Simulation summary

compound	space group	system	theory	remark	result	measured
Ge4Si3C	P3m1	-	r2SCAN	-	density of states within about 0.2 eV of the Fermi level 0.057 states/eV per atom	-
1T-titanium(IV) selenide	-	-	LDA	without LO-TO splitting	highest zone-center phonon frequency 316 cm⁻¹	-
Ni2B (dinickel boride)	I4/mcm	under uniaxial strain of +2.4% in the [001] direction, other dimensions fixed	HISS	-	lowest optical phonon at the zone centre (negative if imaginary) 118.0 cm⁻¹	-
Ca2RhNiGe2	P-4m2	-	HSE06	-	volume 20 Å³ per atom	-
In3Ga3Sb2P4	Cm	(001) biaxial strain, ε = +0.8%	CHGNet 0.3.0+D3(BJ) (machine-learned potential)	-	lowest optical phonon at the zone centre (negative if imaginary) 23.97 cm⁻¹	-
MnF2Cl2	P2/c	at 4.5 GPa	rVV10	-	net magnetic moment 0.6 μB per atom	-
Sn2NbTe6	C2/m	-	rVV10	-	formation energy -0.2 eV per atom	-
CaFe2Si2N	I4/mmm	-	PBEsol	without LO-TO splitting	highest zone-center phonon frequency 960 cm⁻¹	-
GaAl2BN4	P3m1	-	r2SCAN-L	-	volume 10 Å³ per atom	-
Na2GeN2	I4/mmm	-	PBEsol	doubtful	mean electronic relative permittivity 4.319; long-wavelength refractive index (mean over directions) 2.078	-
Cs2HgSe	Fm-3m	-	PBEsol	-	shear modulus (Hill average) 8.30 GPa; Young's modulus (Hill average) 21.30 GPa; elastic constant C11 22.12 GPa; elastic constant C12 13.56 GPa; elastic constant C44 12.89 GPa	-
TiMoSe2Te2	P-6m2	-	rVV10	without LO-TO splitting	highest zone-center phonon frequency 307 cm⁻¹	-
RbAg2AuS2	C2/m	(010) biaxial strain, ε = -0.8%	PBEsol	without LO-TO splitting	highest zone-center phonon frequency 355 cm⁻¹	-
TiTaCo2Si2	Amm2	-	r2SCAN	-	lowest optical phonon at the zone centre (negative if imaginary) 93.51 cm⁻¹	-
Sn4RuP4	P1	-	PBEsol	doubtful	mean electronic relative permittivity 20.66; long-wavelength refractive index (mean over directions) 4.545	-
Ti2InAl	I-4m2	-	r2SCAN	-	volume 18 Å³ per atom	-
Ti3WAl2	P4/mmm	-	vdW-DF3-opt2	-	volume 16 Å³ per atom	-
KLiSnS2	C2/m	at 3 GPa	PBEsol	-	lowest optical phonon at the zone centre (negative if imaginary) 26.93 cm⁻¹	-
ZnCN2 (zinc carbodiimide)	R-3m	-	HSE06	-	computed smallest direct gap 4.762 eV	-
Hg7Se5Te2	R3m	-	PET-OMat-S+D3(BJ) (machine-learned potential)	-	volume 31 Å³ per atom	-
2H-tungsten disulphide	P63/mmc	+1.5% equibiaxial strain in (0001), other strain components zero	GFN1-xTB (tight binding)	doubtful: it relaxed to a cell whose proportions differ from the given one's by over 8%	computed band gap 1.5 eV	unstrained WS2 (2H, P63/mmc): band gap = 1.3 eV (bulk)
NaBrF2	P63/mmc	-	LDA	-	hole mass (harmonic mean over directions) 1.248 m_e	-
BiNbO4	C2/c	-	r2SCAN	without LO-TO splitting	highest zone-center phonon frequency 759 cm⁻¹	BiNbO4 (Pnna): highest zone-centre phonon = 894 cm⁻¹ (powder, Raman scattering at room temperature)
Mo4Ir3Pt	Fmm2	-	SevenNet-l3i5 (machine-learned potential)	-	formation energy -0.4 eV per atom	-